Mg$_2$SiO$_4$ (dimagnesium silicate) (I$\bar{4}$2d, no. 122), at 6 GPa by TASK => calculated band gap E$_g$ 7.8 eV; vs expt.: Mg2SiO4 (forsterite, Pnma) at ambient pressure: band gap = 8.7 eV (300 K, normal-incidence specular reflectance)
TaPd$_6$Al (P4/mmm, no. 123) by r2SCAN-L => ΔH$_f$ -0.5 eV per atom
LiCrO$_2$ (lithium chromite) (Cmcm, no. 63) by r²SCAN => mean atomic volume 9 A^3/atom; vs expt.: LiCrO2 (R-3m): volume = 8.76 Å³/atom (diffraction)
SrHfO$_3$ (strontium hafnium oxide) (R$\bar{3}$, no. 148), with the lattice vectors of CaHfO$_3$ by r²SCAN => calculated min. direct gap 5.459 eV; vs expt.: SrHfO3 (Pnma): band gap = 6.1 eV (film, spectroscopic ellipsometry)
GeSi3 (P-3m1) by r²SCAN => lattice parameter a 3.868 Å, cell parameter along the c axis 12.79 Å, density 3.144 g/cc, mean nearest-neighbour distance 2.370 Å
Cd2Zn3S2Te3 (R3m), at 1 GPa by MACE-MPA-0 (machine-learned potential) (remark: without LO-TO splitting) => maximum zone-center phonon frequency (no LO-TO splitting) 282 cm-1
In$_5$Ga$_2$P$_3$Bi$_4$ (R3m, no. 160) by PBEsol => frequency of the lowest Γ-point optical mode (negative values denote imaginary frequencies) 14.92 cm-1
La8AgAuAl2 (I4/mmm) by BLYP (remark: doubtful: it includes the strain energy of another functional's geometry) => ΔH$_f$ -0.3 eV per atom
SrAl2Te4 (P4/nbm) by PBEsol => electron effective mass m* 0.26 m₀
AgCuCdGeS$_4$ (I$\bar{4}$, no. 82) by PET-MAD-S 1.6 (machine-learned potential) (remark: without LO-TO splitting) => maximum zone-center phonon frequency (no LO-TO splitting) 349 cm-1
Cu3Au-type Pt$_3$In, +1.2% strain applied along the [001] axis by PBEsol (remark: without LO-TO splitting) => maximum zone-center phonon frequency (no LO-TO splitting) 186 cm-1
InGaS$_2$ (R3m, no. 160), with the lattice vectors of InGaSe$_2$ by HSE06+D3(BJ) => calculated min. direct gap 1.455 eV